Calculated properties

potassium dichloroargentate (KAgCl₂) (space group R3̄m) | DD-RSH-CAM | calculated band gap 7.50 eV
IrPt2Sn (space group P4/mmm) | LDA | volume 15.6 Å³ per atom
scandium phosphate (ScPO₄) (space group Cmmm), fixed ScSbO₄ cell | PBEsol (remark: doubtful: the gap is so narrow that the bands may be crossed or inverted) | calculated band gap 0.10 eV; vs lab value: unstrained ScPO4 (I41/amd): band gap 7.2 eV
La₂AgIn₃ (space group P3m1) | r²SCAN | lowest optical phonon at the zone centre (negative if imaginary) 71.91 cm⁻¹
Mg₃HgS₃Te (space group Pmm2) | r2SCAN+SOC | volume 25.6 Å³ per atom
germanium dioxide (GeO₂) (space group Pna2₁) | r²SCAN | lowest optical phonon at the zone centre (negative if imaginary) 87.64 cm⁻¹ | mean electronic relative permittivity 2.687 | long-wavelength refractive index (mean over directions) 1.639; vs lab value: GeO2 (P42/mnm): electronic permittivity 4.1 (in the basal plane); GeO2 (quartz, P3121): refractive index 1.735
SnGe₄Se₄Te (space group R3m), -1.5% (0001) biaxial strain | r²SCAN (remark: without LO-TO splitting) | highest zone-center phonon 214 cm⁻¹
SrN₆ (space group Fddd), external pressure of 5 GPa | HSE06 (remark: without LO-TO splitting) | highest zone-center phonon 2260 cm⁻¹